Compound  Space group  Method  Remark  ΔHf [eV per atom]  experiment
TiZnIn2  P4/mmm, tetragonal  PBEsol  -  -0.16  -
HgMg2ZnSeTe3  Amm2, orthorhombic  LDA  doubtful: it includes the strain energy of another functional's geometry  -0.58  -
Ti2VAu  P4/mmm  mBEEF  -  -0.33  -
AuSn2  R-3m, rhombohedral  r2SCAN-L  -  -0.01  AuSn2 (Pbca): formation enthalpy -42.5 kJ/mol, or -0.147 eV per atom (by solution calorimetry)
Au7Zn  Fm-3m, cubic  r2SCAN  -  -0.06  -
Ca2InNi2  Immm  LDA  -  -0.28  -
Sc2Hf2O7  Fd-3m, cubic  PBEsol  -  -3.37  -
Cu3Zn  P-6m2, hexagonal  optB88-vdW  -  -0.06  Cu3Zn (phase not stated): formation enthalpy -30.1 kJ/mol, or -0.0781 eV/atom (298 K)
IrCu2Al4  Cmmm, orthorhombic  HSE06  -  -0.55  -
Cd5S2Se3  I-4m2  PBEsol  -  -0.59  -
SrAgZn  Imm2, orthorhombic  HSE06  doubtful: it includes the strain energy of another functional's geometry  -0.24  -
KInS  Pnma, orthorhombic  r2SCAN+SOC  -  -0.72  -
Ba4SbTe2I  I4/mmm, tetragonal  WC  doubtful: it includes the strain energy of another functional's geometry  -1.64  -
HfTiP  P-62m, hexagonal  WC  -  -1.19  -
strontium thioaluminate (SrAl2S4)  I422, tetragonal  RPA@r2SCAN  -  -1.82  -
Mo2GaC MAX phase  P6_3/mmc, hexagonal  r2SCAN+SOC  -  -0.15  -
BaScS2F  P4/mmm, tetragonal  PBEsol  -  -2.65  -
half-Heusler TiPtSn  -  r2SCAN  -  -0.94  -
AgHg2InSe4  I-42m, tetragonal  r2SCAN  -  -0.39  -
Ti3Ir2CoAl3  P-62m  optB88-vdW  -  -0.79  -
Sn4SiGe5  R3m  PET-OMat-S (machine-learned potential)  -  0.07  -
magnesium orthosilicate (Mg2SiO4)  Fd-3m, cubic  r2SCAN+D3(BJ)  doubtful: it includes the strain energy of another functional's geometry  -3.08  formation enthalpy -3.17 eV/atom (spinel, 298 K)
MoRhCu2  P4/mmm  WC  -  0.25  -
Al5N4As  Imm2  PET-OMat-S (machine-learned potential)  -  -1.06  -
Rb2NaInI2Cl2  P2/m, monoclinic  PBEsol  -  -1.42  -
Sc3IrGa2Al3  P-62m, hexagonal  N12  -  -0.85  -
SrInP  P3m1, trigonal  PET-OMat-S (machine-learned potential)  -  -0.68  -
NiGe2  Pnnm  HSE06  -  -0.13  -
InGaAlBAs4  I-4, tetragonal  LDA  doubtful: it includes the strain energy of another functional's geometry  -0.15  -
Co5Pt  Cmmm, orthorhombic  PBEsol  -  -0.02  -
MgLa2Y  P4mm, tetragonal  r2SCAN  -  -0.05  -
Sn2Bi2Te5  Cm, monoclinic  r2SCAN  -  -0.22  -